Calculated properties

CdAl2HfO6 (#164), +3% biaxial strain in the (0001) plane, other dimensions held / DFT-PBE / lowest zone-centre optic mode frequency (negative when imaginary): 70.29 cm⁻¹ / average high-frequency dielectric constant: 4.325
CuPt-ordered Ga0.5Al0.5As, +3% uniaxial strain along [1-100] / GFN1-xTB (tight binding) (remark: without LO-TO splitting) / highest phonon wavenumber at q = 0 (without LO–TO splitting): 320 cm⁻¹
Bi2S3, 2D form, +3.6% biaxial strain in its plane / PBE+D3 / VBM depth below vacuum: 6.44 eV
bcc Fe / DFT-PBEsol / magnetic moment per atom: 2.13 Bohr magnetons per atom; vs experimental value: saturation moment per atom 2.22 μB (bulk)
AgIn (P3m1), +1.6% biaxial strain in the (0001) plane / DFT-r2SCAN / strain energy per atom: 2.128 meV per atom / ⟨σ∥⟩ (tension positive): 1.070 GPa
h-BN (#194), -2% biaxial strain in the (0001) plane / rev-vdW-DF2 / electron effective mass: 0.52 m_0
CsCl-type BeNi, -0.8% biaxial strain in the (001) plane / DFT-PBEsol (remark: without LO-TO splitting) / highest phonon wavenumber at q = 0 (without LO–TO splitting): 507 cm⁻¹
BaPbTi2O6 (#123), on the lattice of BaPbZr2O6 / DFT-r2SCAN (remark: doubtful) / electron effective mass: 0.79 m_0
cubic Ba2BiTaO6 / revPBE (remark: doubtful: it includes the strain energy of another functional's geometry) / total-energy difference E − E_C2/m: 14.01 meV per atom
WSTe (R3m) / rev-vdW-DF2 / theoretical band gap Eg: 0.58 eV
CO2 (#136) / r²SCAN+D3(BJ)-ATM / average volume per atom: 9.0 Å³/atom; vs experimental value: CO2 (Pa-3): volume 14.82 Å³/atom (150 K, diffraction)
t-ZrO2, -1.5% uniaxial strain along [110] / HSE06@PBE / theoretical band gap Eg: 6.10 eV; vs experimental value: unstrained ZrO2 (tetragonal, P42/nmc): band gap 5.8 eV
TaMo3CN (#8) / PET-OMat-S (machine-learned potential) / E_f: -0.29 eV per atom
ordered Mg0.75Zn0.25O (#166), +1% uniaxial strain along [11-20] / DFT-PBE / average volume per atom: 9.8 Å³/atom
defect chalcopyrite ZnGa2Se4, -2% biaxial strain in the (001) plane / DFT-PBEsol / direction-averaged hole mass mh (harmonic mean): 0.250 m_0 / strain energy per atom: 4.141 meV per atom / ⟨σ∥⟩ (tension positive): -1.368 GPa
HfZr3Se8 (P1) / MACE-MPA-0 (machine-learned potential) / average volume per atom: 23.4 Å³/atom
In4Se3 (R-3m) / LDA (VWN) / theoretical band gap Eg: 0.00 eV; vs experimental value: In4Se3 (Pnnm): band gap 0.62 eV (optical measurement)
ordered Ba2MgInSi1.5Ge0.5 (#42), +1% uniaxial strain along [001], other dimensions held / DFT-PBEsol / theoretical band gap Eg: 0.00 eV
BiSbSe3, 2D form, -2% uniaxial strain along a shortest lattice vector / DFT-PBEsol / VBM depth below vacuum: 5.53 eV
Fe2CoNi2 (#107) / DFT-PBEsol / average DOS within approximately ±0.2 eV of the Fermi level: 1.040 states/eV per atom / degree of spin polarisation around EF: -68.81 % / largest on-site spin moment: 2.707 μ_B
ZrSn3S8, 2D form / DFT-PBEsol / electron effective mass: 0.35 m_0
TiVSi4 (#38), -1.2% biaxial strain in the (010) plane / DFT-r2SCAN (remark: doubtful: the k-mesh, or the interpolation on it, may be too coarse) / average DOS within approximately ±0.2 eV of the Fermi level: 0.444 states/eV per atom
rock-salt ZrO / MACE-MPA-0 (machine-learned potential) / E_f: -2.36 eV per atom
Ti5S8 (#12) / GFN1-xTB (tight binding) (remark: doubtful: it relaxed to a cell whose proportions differ from the given one's by over 8%) / average DOS within approximately ±0.4 eV of the Fermi level: 1.552 states/eV per atom
NbRu2Al (#123), +6.75% shear strain between [110] and [001] / PET-OMAD-S (machine-learned potential) / lowest zone-centre optic mode frequency (negative when imaginary): 161.2 cm⁻¹
Pt3S3Te2Se, 2D form, +1% biaxial strain in its plane / r²SCAN+rVV10 (remark: doubtful) / VBM depth below vacuum: 5.24 eV
tetragonal SrTiO3 (I4/mcm), -1% biaxial strain in the (001) plane / rigid-ion Morse (force field) (remark: doubtful) / strain energy per atom: 1.995 meV per atom / ⟨σ∥⟩ (tension positive): -2.694 GPa
LaZn3Si2 (#191) / DFT-PBE / elastic stiffness constant C44: 28.28 GPa
NbSnS3Se (#156) / DFT-PBE (remark: doubtful: it includes the strain energy of another functional's geometry) / E_f: -0.57 eV per atom
fcc Ir (#225) / DFT-PBEsol / bulk elastic modulus: 390 GPa; vs experimental value: bulk modulus 358 GPa (298 K)
CdZnAsI (#160), -2% biaxial strain in the (0001) plane / PET-OMAD-S (machine-learned potential) / average volume per atom: 29.6 Å³/atom
PbZn3Se2Te2 (#6) / DFT-PBE / average volume per atom: 29.3 Å³/atom